First-principles data

Crystal  Symmetry  System  Theory  Formation energy [eV/atom]  expt.
MnP-type PdGe  Pnma  -  DFT-r2SCAN  -0.42  -
HgIn2Se3  Pmma  -  r2SCAN+rVV10  -0.41  -
As32Be16Si15Sn  I-4, no. 82  -  r2SCANh  -0.31  -
AgCu4Hg8Ga3S16  I-4  -  DFT-r2SCAN  -0.38  -
chalcopyrite CuInS2  I-42d  -  DFT-r2SCAN  -0.64  formation enthalpy = -221.7 kJ/mol, or -0.5744 eV/atom
Dy2S4Zn  Pnma, no. 62  -  r2SCAN+rVV10  -1.99  -
Y5C  R-3m  -  DFT-r2SCAN  -0.18  -
BaAs2Se4  P21/c  -  r2SCAN+rVV10  -0.82  -
PbScTi2  Cmcm, no. 63  -  DFT-PBEsol  -0.28  -
Ba2Mg3Si4  C2/m  -  DFT-r2SCAN  -0.41  -
Al2CS  R-3m, no. 166  -  DFT-r2SCAN  -0.73  -
Cu2SeSnTe3Zn  Cm, no. 8  -  DFT-r2SCAN  -0.31  -
Hg16Mg16S16Se16Zn  P1, no. 1  spin-unpolarized  r2SCAN+rVV10  -0.85  -
AuGaPd2  P4/mmm, no. 123  -  r2SCAN+rVV10  -0.47  -
BeSe4Zn3  I-42m, no. 121  -  HSE06+D3  -0.85  -
Fe5Ni7  C2/m, no. 12  -  DFT-r2SCAN  -0.07  -